DFT results

## Ta3Nb2VN6 in P3, (0001) in-plane biaxial strain of -1.2%
optB86b-vdW results
density of states within about 0.4 eV of the Fermi energy: 0.155 states/eV per atom

## AlVAs2I2 in Cm, -3% uniaxial strain along [010]
PBE+D3(BJ) results
volume per atom: 25 Å³ per atom

## WRh in P4/mmm
PBE results
remark: without LO-TO splitting
highest optical phonon frequency at Γ: 176 1/cm

## VSnS4 in C2/m
PBE+D3(BJ) results
shortest bond length from V to its first coordination sphere: 2.363 angstrom
first-shell V bond distance (max.): 2.400 angstrom

## TiO2 in P42/nmc
PBE results
computed Eg^dir: 2.606 eV
observed: TiO2 (anatase, I41/amd): smallest direct gap 3.5 eV

## Na2OsO4 in P-62m, -1.2% biaxial strain in the (0001) plane
MACE-MPA-0 (machine-learned potential) results
volume per atom: 12 Å³ per atom

## Pb2SnTiO6 in R3m, +1.6% [0001] uniaxial strain, lateral dimensions fixed
PBE results
average nearest-neighbor distance: 2.080 angstrom
shortest bond length from Sn to its first coordination sphere: 2.037 angstrom
first-shell Sn bond distance (max.): 2.162 angstrom

## rhombohedral LaAlO3 in R-3c, at the lattice parameters of YAlO3
RPBE results
computed band-gap energy: 3.8 eV
observed: unstrained LaAlO3 (R-3c): band gap 5.6 eV (single crystal, optical measurement)